Q: What does DFT-LDA give for Al3N2Sb (space group Immm) (remark: doubtful: it relaxed to a cell whose proportions differ from the given one's by over 8%)?
A: The frequency of the lowest Γ-point optical mode (negative values denote imaginary frequencies) is -136.8 1/cm.

Q: What does r²SCAN give for C4H12Cl2CoN20 (space group P4nc) (under 8 GPa)?
A: The unit-cell edge length a is 8.960 Å, the lattice parameter c is 8.041 Å, the ρ is 2.418 g cm⁻³, the average nearest-neighbour interatomic distance is 1.217 Å, the minimum first-shell coordination distance d_min of H is 1.008 Å and the longest H–neighbour distance in the first coordination sphere is 1.019 Å.
In experiments on C4H12Cl2CoN20 (P4nc) at ambient pressure, a = 9.739, c = 8.414 Å (153 K, diffraction).

Task: estimate the mBJ result for Ag3AsSe3 (space group R3c) ((0001) biaxial strain, ε = +0.75%).
Answer: mh* (harmonic average over directions) 0.467 m_e

Task: estimate the HSE result for VCu (space group P4/mmm).
Answer: density of states within about 0.2 eV of the Fermi energy 0.728 states/eV per atom and mean Fermi velocity ⟨vF⟩ 5.020 10⁵ m/s

Task: estimate the r²SCAN result for Cu4GaY5 (space group P4/mmm) (under 1 GPa).
Answer: density of states within about 0.2 eV of the Fermi energy 0.566 states/eV per atom

Q: What does GGA-PBEsol give for BaO6PbTa2 (space group P4/mmm) ((001) biaxial strain, ε = -2%)?
A: The density of states within about 0.2 eV of the Fermi energy is 0.316 states/eV per atom, the E_strain is 15.94 meV/atom and the half-trace of the in-plane stress tensor (compression negative) is -9.791 GPa.

Task: estimate the r²SCAN result for Al2C2CrTa3 (space group P3m1) ((0001) biaxial strain, ε = +2%).
Answer: density of states within about 0.2 eV of the Fermi energy 0.381 states/eV per atom, E_strain 12.10 meV/atom and half-trace of the in-plane stress tensor (compression negative) 6.814 GPa

Task: estimate the r²SCAN+rVV10 result for MoNbS8W2 (space group P3m1) (+1.2% uniaxial strain parallel to [1-100]).
Answer: mean atomic volume 18.6 Å³/atom

Q: What does HSE06+BSE give for SiBr4 (silicon tetrabromide) (space group C2/c)?
A: The median optical transition energy is 8.598 eV.

Task: estimate the HSE result for BiO6RbV2 (space group I-42m).
Answer: maximum spin magnetic moment on a single atom 1.158 μB

Q: What does DFT-LDA give for Cr2MoSe4Te2 (space group P3m1) (at 3 GPa) (remark: not the ground state; doubtful)?
A: The mean atomic volume is 19.6 Å³/atom.

Task: estimate the v2-sregTM result for Cu3O6Sc (space group Cmmm).
Answer: density of states within about 0.2 eV of the Fermi energy 0.663 states/eV per atom

Q: What does r²SCAN give for Pd3Si4 (space group C2/m)?
A: The mean radius of the first coordination shell around the palladium site is 2.632 Å.

Task: estimate the HLE17 result for LuO9Sc2Y3 (space group P3m1).
Answer: computed minimum direct band gap 3.856 eV

Task: estimate the TASK result for Y2OS2 (space group P4/nmm) (remark: doubtful).
Answer: mh* (harmonic average over directions) 1.093 m_e

Q: What does GGA-PBEsol give for CoMoIrRh (space group Pmmm)?
A: The formation enthalpy is -0.15 eV atom⁻¹.